DFT results

intermetallic FePt2Zn (P4/mmm) was studied in optB88-vdW, where its density of states within about 0.2 eV of the Fermi level equals 0.500 states/eV per atom, its mean Fermi velocity equals 5.419 10⁵ m/s, its spin polarisation near the Fermi level equals -41.19 % and its largest spin moment on one atom equals 2.968 μB.
Cs2Rb2OAt2 (I4/mmm) was studied in PET-MAD-S 1.6+D3(BJ) (machine-learned potential), where its elastic constant C44 equals 4.27 GPa and its Poisson's ratio (Hill average) equals 0.254.
Within HLE16, chalcopyrite AgAlTe2 (under uniaxial strain of +1.6% in the [110] direction, other dimensions fixed) is found to have a mean electronic relative permittivity of 6.162 and a long-wavelength refractive index (mean over directions) of 2.482.
Within DFT (PBEsol), the sodium lithium tantalum sulfide NaLiTa2S4 (P-3m1) is found to have a lowest optical phonon at the zone centre (negative if imaginary) of 45.46 cm⁻¹, a mean electronic relative permittivity of 11.06 and a long-wavelength refractive index (mean over directions) of 3.325.
Within rev-vdW-DF2, intermetallic ZrRuRhZn (Pmmm) is found to have an energy of formation of -0.6 eV per atom.
Within WC, PtAgCuAl3 (Pmm2) is found to have a density of states within about 0.2 eV of the Fermi level of 0.388 states/eV per atom.
Within BLYP, the rubidium magnesium iodide Rb2MgI4 (I4/mmm) is found to have a lowest optical phonon at the zone centre (negative if imaginary) of 11.99 cm⁻¹, a mean electronic relative permittivity of 3.115, a long-wavelength refractive index (mean over directions) of 1.765 and a birefringence (extraordinary less ordinary index) of -0.032.
Within DFT (r2SCAN), Ag3TaTe4 (P-43m) is found to have a mean electron mass of 1.06 electron masses.
Within MVS, InAl2P3 (P3m1) (+0.5% biaxial strain in the (0001) plane) is found to have a calculated band gap of 1.9 eV.
Within r²SCAN+D3(BJ), HfTiSe2Te2 (Pm) ((100)-plane biaxial strain: +1.5%, cell clamped out of plane) is found to have a mean distance to the nearest neighbour of 2.666 Å, a shortest distance from Te to its first shell of neighbours of 2.803 Å and a longest distance from Te to its first shell of neighbours of 2.890 Å.
Within hybrid DFT (HSE06), intermetallic Ta2Al (P6_3/mmc) is found to have a volume of 17 Å³ per atom.
Pb4PBiO (I4mm) was studied in DFT (r2SCAN), where its density equals 9.238 g/cm³, its mean distance to the nearest neighbour equals 2.617 Å, its lattice constant a equals 4.810 Å, its lattice constant c equals 16.85 Å and its mean distance from the Pb site to its first shell of neighbours equals 2.472 Å.
Within r²SCAN+rVV10, intermetallic Cr3Al (Fm-3m) (remark: doubtful) is found to have a volume of 13 Å³ per atom.
Rb2MgSiTe4 (I-42m) was studied in hybrid DFT (HSE06) (remark: without LO-TO splitting), where its top optical phonon equals 363 cm⁻¹.
Within N12, YCuOSe (P4/nmm) (at 2.5 GPa) (remark: without LO-TO splitting) is found to have a top optical phonon of 537 cm⁻¹.
the manganese iron silicide Mn2FeSi (F-43m) (cell parameters taken from Mn2FeGe) was studied in hybrid DFT (HSE06) (remark: doubtful; without LO-TO splitting), where its top optical phonon equals 237 cm⁻¹.
Within DFT (PBEsol), CoPt2Ni2 (I4mm) (remark: without LO-TO splitting) is found to have a top optical phonon of 259 cm⁻¹.
Within DFT (PBEsol), Sr2Mg2Ag2Si3Ge (C2) is found to have a volume of 21 Å³ per atom.
Cu2In (Cmcm) (at 8 GPa) was studied in DFT (r2SCAN), where its longest distance from In to its first shell of neighbours equals 3.375 Å and its change in volume equals -6.798 %.
Rb2HfCl2I4 (C2/m) (-0.5% uniaxial strain along [100]) was studied in DFT (r2SCAN), where its calculated band gap equals 2.7 eV.
CuAl2-type FeGe2 ([001] axis strained uniaxially by -2.4%) was studied in hybrid DFT (HSE06) (remark: doubtful), where its volume equals 15 Å³ per atom.
Within DFT (r2SCAN), BaSrCa2As2O (I4mm) is found to have an energy of formation of -2.0 eV per atom.
the hafnium gallium silicide Hf4GaSi (I422) was studied in DFT (PBEsol), where its resistivity at 300 K equals 29 μΩ cm.
the magnesium zinc oxide MgZnO2 (P3m1) (biaxial ε_∥ = -2%, (0001) plane) was studied in hybrid DFT (HSE06), where its calculated band gap equals 3.3 eV. Measurements on MgZnO2 (alloy, P63mc) find a band gap of 4.5 eV (film).